Calculated properties

formula; space group; system; theory; remark; result; observed
PtCrK4F12; R-3m; +1% equibiaxial strain in (0001); DFT-PBE; doubtful; "mean density of states in a window of roughly ±0.4 eV centred on EF 0.218 states/eV per atom; spin polarization ratio near the Fermi energy 97.61 %"; -
MoWRe2Te8; Pm; at a pressure of 6 GPa; optB88-vdW; -; mean density of states in a window of roughly ±0.4 eV centred on EF 0.404 states/eV per atom; -
Sn2Si4CGe5; P3m1; -; DFT-PBEsol; -; mean density of states in a window of roughly ±0.4 eV centred on EF 0.158 states/eV per atom; -
In2NiAg2Cu7; Pmm2; on the lattice of Pt2NiAg2Cu7; DFT-PBE; -; mean density of states in a window of roughly ±0.4 eV centred on EF 0.347 states/eV per atom; -
NbW2MoS5Te3; Pm; -3% biaxial strain in the (001) plane, other dimensions held; rev-vdW-DF2; -; "mean density of states in a window of roughly ±0.4 eV centred on EF 0.359 states/eV per atom; E_strained − E_unstrained 24.14 meV per atom; half-trace of the in-plane stress tensor (compression negative) -6.625 GPa"; -
Ti3TaSe8; P-3m1; -; DFT-PBE; -; mean density of states in a window of roughly ±0.4 eV centred on EF 0.375 states/eV per atom; -
VSi5C6; P-4m2; -; GFN1-xTB (tight binding); -; "mean density of states in a window of roughly ±0.4 eV centred on EF 0.383 states/eV per atom; Voigt–Reuss–Hill shear modulus 97.62 GPa; Hill Young's modulus EH 246.8 GPa; elastic modulus C11 365.3 GPa; elastic modulus C12 59.89 GPa; elastic modulus C13 118.6 GPa"; -
Ta5ZrC6; P-3m1; -; DFT-PBEsol; -; mean density of states in a window of roughly ±0.4 eV centred on EF 0.296 states/eV per atom; -
SnMoS3Se; P3m1; lattice parameters set to MoReS3Se values; PBE+D3(BJ); -; mean density of states in a window of roughly ±0.4 eV centred on EF 0.275 states/eV per atom; -
GeSi5C5Sn; Cm; -; PW91; -; mean density of states in a window of roughly ±0.4 eV centred on EF 0.099 states/eV per atom; -
In4ZnMgN4F4; F-43m; -; DFT-PBE; doubtful; mean density of states in a window of roughly ±0.4 eV centred on EF 0.201 states/eV per atom; -
Al7Cu4CoIr4; Cmm2; -; DFT (LDA); -; "mean density of states in a window of roughly ±0.4 eV centred on EF 0.438 states/eV per atom; spin polarization ratio near the Fermi energy -36.33 %; maximum local spin moment 1.420 Bohr magnetons"; -
TiHf2N3; C2/m; +3.6% strain along the [001] axis, no transverse cell relaxation; DFT-PBE; -; "mean density of states in a window of roughly ±0.4 eV centred on EF 0.377 states/eV per atom; E_strained − E_unstrained 18.23 meV per atom; longitudinal stress in uniaxial tension (+) or compression (−) 14.36 GPa"; -
RuTiSr2O6; P4/mbm; -; WC; -; "mean density of states in a window of roughly ±0.4 eV centred on EF 0.304 states/eV per atom; spin polarization ratio near the Fermi energy -13.91 %; maximum local spin moment 0.958 Bohr magnetons"; -
Cu3PS4; Pc; -; rSCAN; -; mean density of states in a window of roughly ±0.4 eV centred on EF 0.459 states/eV per atom; -
ThCr2Si2-type LaCo2P2; I4/mmm; spins alternating (001) planes; AM05; -; "mean density of states in a window of roughly ±0.4 eV centred on EF 0.785 states/eV per atom; maximum local spin moment 0.243 Bohr magnetons; energy difference ΔE relative to the calculation started from ferromagnetic (FM) order -0.97 meV per Co atom"; LaCo2P2 (I4/mmm): ordered moment = 0.46 μB (single crystal, for Co, 2 K, spontaneous magnetisation per Co)
BiReO4; Cmcm; -; DFT-PBE; -; mean density of states in a window of roughly ±0.4 eV centred on EF 0.233 states/eV per atom; -
MoNbV2O8; Cmmm; +1.6% strain along the [001] axis, no transverse cell relaxation; DFT-PBEsol; -; "mean density of states in a window of roughly ±0.4 eV centred on EF 0.526 states/eV per atom; spin polarization ratio near the Fermi energy 47.90 %; maximum local spin moment 1.348 Bohr magnetons; E_strained − E_unstrained 2.629 meV per atom; longitudinal stress in uniaxial tension (+) or compression (−) 5.395 GPa"; -
V3WO8; Pmmm; -; DFT-PBE; -; "mean density of states in a window of roughly ±0.4 eV centred on EF 0.512 states/eV per atom; spin polarization ratio near the Fermi energy 72.10 %; maximum local spin moment 1.553 Bohr magnetons"; -
CuMo9Ti2; C2/m; +3.38% [100]/[001] shear strain; DFT-PBEsol; -; "mean density of states in a window of roughly ±0.4 eV centred on EF 0.739 states/eV per atom; E_strained − E_unstrained 4.674 meV per atom"; -
PtRuMn2As2; Pmn21; -; optB88-vdW; -; "mean density of states in a window of roughly ±0.4 eV centred on EF 0.533 states/eV per atom; spin polarization ratio near the Fermi energy -16.73 %; maximum local spin moment 3.221 Bohr magnetons"; -
Mo3W4N7; P-6m2; -; DFT-PBE; -; mean density of states in a window of roughly ±0.4 eV centred on EF 0.552 states/eV per atom; -
NiIrCo2As2; P-62m; -; DFT (LDA); doubtful; "mean density of states in a window of roughly ±0.4 eV centred on EF 0.921 states/eV per atom; spin polarization ratio near the Fermi energy -40.50 %"; -
D03 GaFe3; -; treated as non-magnetic; revPBE; -; "mean density of states in a window of roughly ±0.4 eV centred on EF 2.140 states/eV per atom; energy difference E − E(FM start) 424.6 meV per Fe atom"; -